Computed values

Within r2SCAN, hexagonal Zr6RuSn2 (space group P-62m, no. 189) is found to have an E_f of -0.51 eV per atom.
Within r²SCAN+U, hexagonal Mg2Cr3O8 (space group P63mc, no. 186) is found to have an E_f of -2.36 eV per atom.
Within r²SCAN+U, cubic SrMn3O4 (space group Pm-3n, no. 223) is found to have an E_f of -2.02 eV per atom.
trigonal OsBr2Cl2 (space group P-31m, no. 162) was studied in r2SCAN, where its E_f equals -0.39 eV per atom.
Within PBE, tetragonal TaNbS (space group P4/nmm, no. 129) is found to have an E_f of -0.66 eV per atom.
Within r²SCAN+D4, orthorhombic LiCl·H2O (space group Pmma, no. 51) is found to have an E_f of -1.50 eV per atom. In the lab, LiCl(H2O)1 (phase not stated) shows a formation enthalpy of -170.31 kcal/mol (298 K).
B1 CsF was studied in r²SCAN0, where its E_f equals -2.88 eV per atom. Experimentally, CsF (Fm-3m) has a formation enthalpy of -553.4 kJ/mol (298.15 K, evaluated thermochemical data).
Within PBE, BiCdS2Br (space group C2/m) is found to have an E_f of -0.58 eV per atom.